Simulation summary

Formula; Symmetry; System; Theory; Remark; ΔHf [eV per atom]; experiment
monoclinic TiCo₂NiSi₂ (titanium cobalt nickel silicide); P2₁/m; -; DFT-HSE06; doubtful: it includes the strain energy of another functional's geometry; -0.49; -
orthorhombic intermetallic Mg₅Zr₂Ta₂; Immm; -; optB88-vdW; doubtful: it includes the strain energy of another functional's geometry; 0.10; -
rhombohedral Cu₃AgGa₄O₈ (copper silver gallium oxide); R-3m; -; MACE-MPA-0 (machine-learned potential); -; -1.43; -
orthorhombic Pd₅SnAs₂ (palladium tin arsenide); Immm; -; DFT-PBEsol; -; -0.40; -
monoclinic TiSbSe₄; C2/m; 2D form, 1 layer; r²SCAN+D3(BJ); -; -0.65; -
monoclinic Ru₄NiSi₅ (ruthenium nickel silicide); C2/m; -; DFT-r2SCAN; -; -0.50; -
K3RbLi4Te4; I4mm; -; PET-OMat-S (machine-learned potential); -; -1.08; -
SrCa5Mg4; P4/mmm; -; SevenNet-l3i5 (machine-learned potential); -; -0.05; -
hexagonal intermetallic Co₃Zn; P-6m2; -; DFT (LDA); doubtful: it includes the strain energy of another functional's geometry; 0.03; -
orthorhombic Hf₂Fe₂IrRhAlIn; I2₁2₁2₁; -; DFT-PBEsol; -; -0.57; -
HfZr3Se4H8; R3m; -; DFT-r2SCAN; -; -0.91; -
ScSb3Se4Te2; Cm; -; PET-OMat-S+D3(BJ) (machine-learned potential); -; -0.58; -
monoclinic Sc₂BiSbSe₆; Cm; -; r²SCAN+D3(BJ); -; -1.14; -
orthorhombic intermetallic Hf₅Ga; Cmmm; -; DFT-PBEsol; -; -0.16; -
monoclinic ordered ZrSe₀.₅S₀.₅; Pc; -; SevenNet-0+D3(BJ) (machine-learned potential); -; -1.44; -
monoclinic ordered Rh₅Si₀.₅Ge₂.₅; Pm; -; DFT-HSE06; -; -0.72; -
orthorhombic Ba₂CuO₃ (barium copper oxide); Immm; -; r²SCAN-L; doubtful: it includes the strain energy of another functional's geometry; -2.17; -
monoclinic intermetallic NbPt₄Pd₂; C2/m; -; optPBE-vdW; doubtful: it includes the strain energy of another functional's geometry; -0.37; -
trigonal ordered HfSe₀.₂₅S₀.₂₅Te₁.₅; P3m1; -; r²SCAN+D3(BJ); -; -1.15; -
monoclinic copper germanium sulfide; -; -; DFT-r2SCAN; -; -0.42; formation enthalpy -213.7 kJ/mol (298 K, EMF with Cu4RbCl3I2 solid electrolyte)
tetragonal ordered Mg₀.₄Cd₀.₆Te; I-4m2; -; DFT-r2SCAN; -; -0.76; -
hexagonal intermetallic Nb₂ZnAl₃; P6₃/mmc; -; DFT-PBEsol; -; -0.33; -
tetragonal Ti₄Pt₃NiGe₄ (titanium platinum nickel germanide); P-4m2; -; DFT (LDA); doubtful: it includes the strain energy of another functional's geometry; -0.84; -
hexagonal potassium hexafluorohafnate (K₂HfF₆); P-62m; -; DFT-HSE06; doubtful: it includes the strain energy of another functional's geometry; -3.53; -
monoclinic LaScPd₁₀Ge₄ (lanthanum scandium palladium germanide); C2/m; -; AM05; doubtful: it includes the strain energy of another functional's geometry; -0.64; -
monoclinic intermetallic Y₄Co₄Ga; C2/m; -; DFT-HSE06; doubtful: it includes the strain energy of another functional's geometry; 0.02; -
Pb5SnS3Se3; P3m1; -; DFT-r2SCAN; -; -0.63; -
orthorhombic PbFe₂SnO₆ (lead iron tin oxide); Pmn2₁; -; DFT-PBEsol; not the ground state; -1.24; -
rhombohedral CuFeSb (copper iron antimonide); R3m; -; DFT-HSE06; doubtful: it includes the strain energy of another functional's geometry; 0.01; -
CaMgLa4S6; P2/m; -; DFT-r2SCAN; -; -2.26; -
monoclinic Sb₂STe₂; Pm; -; rVV10; -; -0.19; -
orthorhombic CrAsTe; Pca2₁; -; DFT-PBEsol; -; -0.10; -